Computed values

Q: What does DFT-PBE give for a (001) film of Ti3GaAl2 (about 14 Å thick ({101} on the underlying tetragonal axes), with Sn for the outermost Al)?
A: The nearest-neighbor distance averaged over all atoms is 2.771 Å, the out-of-plane distance between the outermost atoms is 12.61 Å and the first-neighbor distance from a substitutional site to the film's host atoms is 2.896 Å.

Q: What does RPBE give for the WMoSi4 (100) surface [C2/m, monoclinic] (3.9 Å thick film)?
A: The vacuum work function is 4.35 eV.

Task: estimate the DFT-r2SCAN result for YGaAl2N4 [C2/m, monoclinic].
Answer: calculated energy gap 2.33 eV

Q: What does DFT-PBEsol give for TaMoN2 [P-3m1, trigonal]?
A: The cell length a is 2.866 Å and the c-axis lattice parameter is 5.743 Å.

Experiment gives CaGe2O5 (P-1) c = 6.862 Å (powder X-ray diffraction, on the paper's own axes).
Q: What does DFT-PBE give for triclinic CaGe2O5?
A: The cell length a is 5.520 Å, the unit cell dimension b is 5.595 Å and the c-axis lattice parameter is 6.985 Å.

Q: What does PW91 give for ZrTi4N5 [I4/m, tetragonal] (remark: doubtful: it includes the strain energy of another functional's geometry)?
A: The formation energy per atom is -1.96 eV per atom.

Task: estimate the DFT-PBEsol result for the In2GaAs3 (100) surface [I-4m2, tetragonal] (4.2 Å thick film).
Answer: CBM depth below vacuum 3.94 eV

As measured, MnBi2Te4 (R-3m) has a volume of 31.69 Å³/atom (diffraction).
Q: What does CHGNet 0.3.0+D3(BJ) (machine-learned potential) give for MnBi2Te4 [R-3m]?
A: The cell volume per atom is 30.2 Å^3/atom.

Task: estimate the RPBE result for the AlIn2Ga3As6 (10-10) surface [P31m, trigonal] (6.1 Å thick film).
Answer: ionization potential (IP) 4.95 eV

Q: What does GFN1-xTB (tight binding) give for Si4CGe3 [Pm, monoclinic]?
A: The calculated occupied-unoccupied gap is 0.000 eV.

Task: estimate the DFT-PBEsol result for Co on the Pd site (CoPd) (12-fold site) in Pd5InAs [P4/mmm, tetragonal] (1/20 substitution).
Answer: ΔE_sub 1.62 eV

Task: estimate the DFT-PBE result for the neutral N vacancy (VN) in zirconium nitride [I4/mmm, tetragonal] (biaxial ε_∥ = +3% on (001), 32 atoms/cell).
Answer: electronic DOS in a window of about ±0.4 eV centered on the Fermi energy 0.376 states/eV per atom

Experimentally, Cs2Pt3S4 (Fmmm) has a volume of 26.22 Å³/atom (diffraction).
Q: What does DFT-PBEsol give for Cs2Pt3S4 [Fmmm, orthorhombic]?
A: The cell volume per atom is 26.4 Å^3/atom.

Task: estimate the DFT-PBEsol result for the CoPtNiAl3 (010) surface [Amm2, orthorhombic] (4.1 Å thick film).
Answer: total magnetic moment per atom 0.00 μ_B/atom

Q: What does DFT-PBEsol give for a sheet of SnPtSSe3 [Pm] (4 layers) (remark: doubtful)?
A: The CBM depth below vacuum is 4.58 eV.

Task: estimate the DFT-PBEsol result for AgGaAsBr [Cc, monoclinic].
Answer: minimum distance between any two atoms 2.394 Å

Task: estimate the DFT (LDA) result for the Ni3Sn4 (110) surface [C2/m, monoclinic] (7.6 Å thick film).
Answer: electronic DOS in a window of about ±0.2 eV centered on the Fermi energy 0.663 states/eV per atom

Task: estimate the DFT-PBE result for Na3Cl2Br [P-6m2, hexagonal].
Answer: second-order elastic constant C13 9.95 GPa, second-order elastic constant C33 52.79 GPa, second-order elastic constant C44 4.21 GPa, Poisson's ratio (Voigt–Reuss–Hill average) 0.327, isotropic aggregate V_P 3.692 km s⁻¹ and polycrystalline shear wave velocity 1.874 km s⁻¹

Task: estimate the HSE06@PBE result for an isolated sheet of InGaSSe [R3m, rhombohedral] (2 monolayers).
Answer: calculated min. direct gap 1.976 eV

Q: What does RPBE give for the TaNbTe8 (100) surface [P422, tetragonal] (13.3 Å thick film) (remark: doubtful: it includes the strain energy of another functional's geometry)?
A: The surface formation energy is 0.06 J/m2.

Task: estimate the DFT-PBEsol result for the α-cesium chloride (110) surface [Pm-3m, cubic] (23.0 Å thick film).
Answer: nearest-neighbor distance averaged over all atoms 3.492 Å, slab thickness between the outermost nuclei 20.02 Å and minimum distance between any two atoms 3.465 Å

Task: estimate the PBE+D3(BJ) result for I substituting for Te (4-fold site) in NaAlTe2 [Amm2] (1 in 18).
Answer: cell length a 3.892 Å, unit cell dimension b 3.908 Å, c-axis lattice parameter 14.66 Å, average distance from the dopant site to its 4 nearest neighbors 3.044 Å and ΔV/V (per-atom volumes) 0.974 %

Task: estimate the DFT (LDA) result for Nb2WMo3S6Se6 [P-62m, hexagonal] (remark: doubtful).
Answer: electronic DOS in a window of about ±0.4 eV centered on the Fermi energy 0.325 states/eV per atom

Measurements on undoped GaN (2H, P63mc) find a band gap of 3.39 eV (300 K).
Q: What does PBE+D3 give for neutral interstitial H (H_i) in wurtzite gallium nitride [P63mc, hexagonal] (biaxial ε_∥ = +1% on (0001), 36 atoms/cell)?
A: The calculated largest energy gap near the Fermi level is 1.918 eV and the calculated occupied-unoccupied gap is 0.000 eV.

Task: estimate the rev-vdW-DF2 result for an isolated sheet of CuFeCl4 [C2/m, monoclinic] (1L nanosheet).
Answer: vacuum work function 6.38 eV

Q: What does DFT-PBEsol give for Hf2ZrTi5N4 [Amm2, orthorhombic]?
A: The average distance d_avg from Hf to the 3 nearest atoms is 2.183 Å.

Task: estimate the SevenNet-l3i5 (machine-learned potential) result for the SrNi2Ge2 (100) surface [I4/mmm, tetragonal] (4.1 Å thick film).
Answer: surface formation energy 0.71 J/m2

Q: What does DFT-PBEsol give for Cu4BiP3S4 [Pm]?
A: The formation energy per atom is -0.19 eV per atom.

Experimentally, bulk PtGe (B31, Pnma) has a band gap of 0 eV (a metal, no gap).
Q: What does DFT-PBE give for the orthorhombic platinum monogermanide (001) surface (9.2 Å thick film)?
A: The calculated energy gap is 0.00 eV.

Q: What does DFT-r2SCAN give for Zr on the Hf site (ZrHf) in HfTi2NbN4 [C2/m, monoclinic] (25% Zr doping) (remark: doubtful: the cells may differ in a second way, such as a distortion that only some of them made, so their differences needn't come from the stated change)?
A: The cell length a is 10.26 Å, the unit cell dimension b is 3.066 Å, the c-axis lattice parameter is 5.384 Å and the ΔV/V (per-atom volumes) is 0.367 %.

Q: What does DFT-PBE give for the neutral Se vacancy (VSe) (site 2 of 3) in Pd2TeSe3 [P21, monoclinic] (24-atom supercell)?
A: The avg. 1NN radial relaxation around the defect (+ outward, − inward) is -0.096 Å and the largest atomic shift in the host crystal is 0.670 Å.

Task: estimate the SevenNet-l3i5+D3(BJ) (machine-learned potential) result for Rb2KB2Ta3O12 [Amm2].
Answer: cell volume per atom 13.5 Å^3/atom